At the SG4 level, hexagonal Al2CdB6 [P6/mmm] shows a bulk modulus B_0 of 186 GPa.

At the PET-OMat-S (machine-learned potential) level, rhombohedral InZn2AgSc4 [R-3m] shows a bulk modulus B_0 of 72 GPa.

According to PET-OMat-S (machine-learned potential), tetragonal HgPb2SeTe2 [I4/mmm] has a bulk modulus B_0 of 32 GPa.

At the SevenNet-l3i5 (machine-learned potential) level, Sc3RhRu2Ge3 [Amm2] shows a bulk modulus B_0 of 139 GPa.

According to PET-OMat-S (machine-learned potential), tetragonal TaHf2Ge2 [P4/mbm] has a bulk modulus B_0 of 154 GPa.

According to PET-OMAD-S (machine-learned potential), tetragonal Sn2ZnLu [P4/nmm] has a bulk modulus B_0 of 74 GPa.

At the PET-MAD-S 1.6 (machine-learned potential) level, orthorhombic Bi4Sc5S [Immm] shows a bulk modulus B_0 of 63 GPa.

At the DFT-PBEsol level, chalcopyrite AlCuSe2 [I-42d] shows a bulk modulus B_0 of 74 GPa. Experimentally, it has a bulk modulus of 84 GPa (chalcopyrite).

At the MACE-MPA-0 (machine-learned potential) level, BaScGa2O6 [R-3] shows a bulk modulus B_0 of 96 GPa.

According to MACE-MPA-0 (machine-learned potential), Sc4CoPt2Pd [R-3m] has a bulk modulus B_0 of 122 GPa.

According to SevenNet-0 (machine-learned potential), Li2Ga2S3Te [C2] has a bulk modulus B_0 of 35 GPa.

According to DFT-r2SCAN, BiPTe [Pnma] has a bulk modulus B_0 of 22 GPa.

At the MACE-MPA-0 (machine-learned potential) level, hcp Al shows a bulk modulus B_0 of 77 GPa. When Al (Fm-3m) is measured, the bulk modulus is 75.2 GPa (isothermal).

According to Stillinger-Weber (force field), tetragonal ZnHgSeTe [P-4m2] has a bulk modulus B_0 of 51 GPa.

According to optPBE-vdW, Cd4SeSTe2 [Aem2] has a bulk modulus B_0 of 41 GPa.

At the r2SCAN+D3(BJ) level, orthorhombic TlOBr [Pmmn] shows a bulk modulus B_0 of 31 GPa.

According to DFT-r2SCAN, Gd2Zn2In [P4/mbm] has a bulk modulus B_0 of 66 GPa.

According to SevenNet-0 (machine-learned potential), orthorhombic GaW2Ta [Ama2] has a bulk modulus B_0 of 275 GPa.

According to DFT-PBEsol, Mn2OsSi [F-43m] has a bulk modulus B_0 of 272 GPa.

According to SevenNet-0 (machine-learned potential), tetragonal Nb2Hf3C3N2 [I4/mmm] has a bulk modulus B_0 of 273 GPa.

According to DFT-PBEsol, tetragonal Ni9Ru2Cr [P4/mmm] has a bulk modulus B_0 of 244 GPa.

According to SG4, orthorhombic SnBa2O4 [Fddd] has a bulk modulus B_0 of 65 GPa.

According to SevenNet-0 (machine-learned potential), trigonal Bi2ScLi3 [P-3m1] has a bulk modulus B_0 of 42 GPa.

At the DFT-r2SCAN level, NiCdC6N6 [Fm-3m] shows a bulk modulus B_0 of 48 GPa.

According to DFT-HSE06, hexagonal KHF2 [P63/mmc] has a bulk modulus B_0 of 22 GPa. When KHF2 (I4/mcm) is measured, the bulk modulus is 25.1 GPa (powder).

At the DFT-HSE06 level, trigonal W4Ta2C3N3 [P3m1] shows a bulk modulus B_0 of 394 GPa.

According to BEEF-vdW, PtCo2 [Fd-3m] has a bulk modulus B_0 of 198 GPa.

According to WC, hexagonal RuNbGe [P-6m2] has a bulk modulus B_0 of 224 GPa.

According to SevenNet-0 (machine-learned potential), Ti3SiO [Cmcm] has a bulk modulus B_0 of 169 GPa.

According to DFT-PBEsol, orthorhombic Co2Rh3 [Cmmm] has a bulk modulus B_0 of 255 GPa.

According to DFT-PBEsol, Pd3Cu7 [C2/m] has a bulk modulus B_0 of 179 GPa.

At the EAM (force field) level, tetragonal Al2CoFe [P4/mmm] shows a bulk modulus B_0 of 119 GPa.